r2SCAN predicts that Pt3ScLa2Si4 (P-4m2, no. 115) has a number of electrons in occupied 5d states per La atom of 2.2, an occupied La 5d band center relative to the Fermi level of -2.75 eV, a number of electrons in occupied 4f states per La atom of 0.2, an occupied La 4f band center relative to the Fermi level of -1.82 eV, a number of electrons in occupied 3d states per Sc atom of 1.8 and an occupied Sc 3d band center relative to the Fermi level of -1.99 eV. r2SCAN shifted to the HSE06 gap gives SrCu4TiO17P4 (P42_12, no. 90) a refractive index in the long-wavelength limit of 1.77, an electronic part of the relative permittivity (εel) of 3.14, a refractive index at 589 nm of 1.80, a long-wavelength birefringence of 0.010, an optical birefringence at 589 nm of 0.005 and an Abbe number Vd of 35. r2SCAN gives SnY (Cmcm, no. 63) a number of electrons in occupied 4d states per Y atom of 2.1, an occupied Y 4d band center relative to the Fermi level of -1.88 eV, a number of electrons in occupied 5s states per Sn atom of 1.3, an occupied Sn 5s band center relative to the Fermi level of -7.67 eV, a number of electrons in occupied 5p states per Sn atom of 3.0 and an occupied Sn 5p band center relative to the Fermi level of -2.48 eV. r2SCAN+rVV10 predicts that CrSeCl (P3m1, no. 156) has a Js of 0.54 T. r2SCAN predicts that Cr2CaP2 (I4/mmm, no. 139) has an interband contribution to ε2 at 0.5 eV of 29, an interband contribution to ε2 at 0.75 eV of 16, an interband contribution to ε2 at 1 eV of 11, an interband contribution to ε2 at 1.25 eV of 13, an interband contribution to ε2 at 1.5 eV of 14 and an interband contribution to ε2 at 2 eV of 12. r2SCAN gives SrRh(BO3)2 (R-3) a Js of 0.10 T and a DOS spin polarization at EF of -100 %. r2SCAN gives Ga10PtLa2 (I4/mmm, no. 139) a NN Ga–Ga separation of 2.44 Å, a Pt–Ga nearest-neighbor distance of 2.58 Å and a La–Ga nearest-neighbor distance of 3.29 Å. r2SCAN+rVV10 predicts that C14H14CuN4O8 (P-1) has an atomic volume of 8.8 Å³ per atom. Measurements on it find a volume of 9.10 Å³/atom (130 K, diffraction).